DFT results

When Cd$_2$KF$_5$ (Immm) is calculated with PET-MAD-S 1.6 (machine-learned potential), the V/N is 14.5 Å^3/atom.
When CrV$_6$Ge (Pm$\bar{3}$) (at 6 GPa) is calculated with PET-OMat-S (machine-learned potential), the V/N is 12.9 Å^3/atom.
We ran r2SCAN on In$_2$Sb$_2$Al$_3$As$_7$ (R3m) and found that its V/N is 27.5 Å^3/atom.
We ran PET-OMat-S (machine-learned potential) on VMo$_2$HfO$_8$ (C222) (remark: not the ground state) and found that its V/N is 13.1 Å^3/atom.
We ran PBEsol on Sn$_5$S$_2$SeTe$_2$ (R$\bar{3}$m) and found that its V/N is 27.0 Å^3/atom.
When VSiSe (P4/nmm) is calculated with rev-vdW-DF2, the V/N is 16.6 Å^3/atom.
We ran r2SCAN on B$_5$PAs$_2$Sb$_2$ (I$\bar{4}$m2) and found that its V/N is 14.9 Å^3/atom.
When In$_2$SSe$_2$ (R3m) is calculated with rVV10, the V/N is 25.2 Å^3/atom.
Measurements on UO3 (Pm-3m) find a volume of 17.82 Å³/atom (diffraction). We ran HSE06 on ReO3-type uranium trioxide and found that its V/N is 17.3 Å^3/atom.
In the lab, unstrained SrGaSiH (P3m1) shows a volume of 19.00 Å³/atom (diffraction). We ran PET-MAD-S 1.6+D3(BJ) (machine-learned potential) on SrGaSiH (P3m1) (+1.2% biaxial strain in the (10-10) plane) and found that its V/N is 18.6 Å^3/atom.
When SrGeS$_3$ (Pm$\bar{3}$m) is calculated with TM, the V/N is 21.4 Å^3/atom.
Experimentally, unstrained ZrB2 (P6/mmm) has a volume of 10.18 Å³/atom (diffraction). When AlB2-type zirconium diboride (uniaxial [0001] strain of +1%) is calculated with HSE06, the V/N is 10.2 Å^3/atom.